Calculated properties

| Crystal | Symmetry | Case | Functional | Result | experimental value |
|---|---|---|---|---|---|
| monoclinic Ni2 Si1 V1 | #11 | at a pressure of 20 GPa | DFT (r2SCAN) | lattice constant a 4.782 Å; lattice constant b 3.667 Å; lattice constant c 5.013 Å; density 7.703 g/cm³; mean distance to the nearest neighbour 2.292 Å; shortest distance from Ni to its first shell of neighbours 2.212 Å | - |
| rhombohedral ordered In₀.₂₅Al₀.₇₅Sb₀.₅As₀.₅ | #160 | under biaxial strain of -0.75% in the (0001) plane | hybrid DFT (HSE06) | lattice constant a 4.215 Å; lattice constant c 42.13 Å; density 4.527 g/cm³; mean distance to the nearest neighbour 2.557 Å; shortest distance from Al to its first shell of neighbours 2.466 Å; longest distance from Al to its first shell of neighbours 2.666 Å | - |
| rhombohedral Au5 Sn1 | #155 | under biaxial strain of -1.5% in the (0001) plane | DFT (r2SCAN) | lattice constant a 5.053 Å; lattice constant c 14.78 Å; density 16.82 g/cm³; mean distance to the nearest neighbour 2.903 Å; shortest distance from Au to its first shell of neighbours 2.887 Å; longest distance from Au to its first shell of neighbours 3.014 Å | unstrained Au5 Sn1 (ζ', hcp, R32): density = 17.08 g/cm³; unstrained Au5 Sn1 (R32): a = 5.092, c = 14.333 Å (diffraction) |
| tetragonal Rh2 Sc1 Te2 Yb1 | #115 | under biaxial strain of -0.5% in the (001) plane | DFT (r2SCAN) | lattice constant a 4.474 Å; lattice constant c 6.420 Å; density 8.773 g/cm³; mean distance to the nearest neighbour 2.731 Å; shortest distance from Rh to its first shell of neighbours 2.682 Å; longest distance from Rh to its first shell of neighbours 2.828 Å | - |
| trigonal Mg1 Pb3 S6 Sn2 | #156 | - | DFT (r2SCAN) | lattice constant a 4.084 Å; lattice constant c 20.29 Å; density 6.095 g/cm³; mean distance to the nearest neighbour 2.872 Å; shortest distance from S to its first shell of neighbours 2.719 Å; longest distance from S to its first shell of neighbours 2.993 Å | - |
| Ti2TaC | P63/mmc | at 15 GPa | DFT (r2SCAN) | lattice constant a 2.930 Å; lattice constant c 14.27 Å; density 9.039 g/cm³; mean distance to the nearest neighbour 2.282 Å; shortest distance from Ti to its first shell of neighbours 2.071 Å; longest distance from Ti to its first shell of neighbours 2.071 Å | - |
| tetragonal Fe2 Pt1 Rh5 | #139 | under biaxial strain of -1.5% in the (001) plane | DFT (r2SCAN) | lattice constant a 5.293 Å; lattice constant c 7.717 Å; density 12.61 g/cm³; mean distance to the nearest neighbour 2.647 Å; shortest distance from Rh to its first shell of neighbours 2.647 Å; longest distance from Rh to its first shell of neighbours 2.688 Å | - |
| orthorhombic Au1 O1 S1 Y1 | #67 | under biaxial strain of +2% in the (001) plane | hybrid DFT (HSE06) | lattice constant a 5.686 Å; lattice constant b 5.717 Å; lattice constant c 8.857 Å; density 7.704 g/cm³; mean distance to the nearest neighbour 2.319 Å; shortest distance from Y to its first shell of neighbours 2.267 Å | - |